Simulation summary

When LiCu2Si in Fm-3m, No. 225 is calculated with r2SCAN, the volume is 11.6 Å³ per atom. When it is measured, the volume is 12.04 Å³/atom (diffraction).

We ran r²SCAN+U on Ruddlesden–Popper SrGd2Fe2O7 in P42/mnm, No. 136 and found that its volume is 12.5 Å³ per atom.

When YbPt2Sb in P63/mmc, No. 194 is calculated with PBE, the volume is 20.7 Å³ per atom.

We ran PBE on digadolinium carbide in P63/mmc, No. 194 and found that its volume is 23.2 Å³ per atom.

We ran r²SCAN+U on KLa2FeO4 in P-3m1 and found that its volume is 18.5 Å³ per atom.

When Cs2Pd2CrS4 in Cmcm, No. 63 is calculated with PBE, the volume is 28.2 Å³ per atom.

We ran r2SCAN on Cs2ZrWN4 in I-4 and found that its volume is 21.6 Å³ per atom.

We ran r2SCAN on MgPd2 in Pnma, No. 62 and found that its volume is 15.3 Å³ per atom.

When ScOs2Sb in Fm-3m, No. 225 is calculated with r²SCAN+rVV10, the volume is 16.1 Å³ per atom.

We ran PBE on Ti2OsIr5B in P4/nmm and found that its volume is 13.9 Å³ per atom.

We ran HSE06 on Ca2TiGeO6 in P21/c, No. 14 and found that its volume is 10.7 Å³ per atom.

We ran r2SCAN on YMnGa in Amm2, No. 38 and found that its volume is 20.6 Å³ per atom.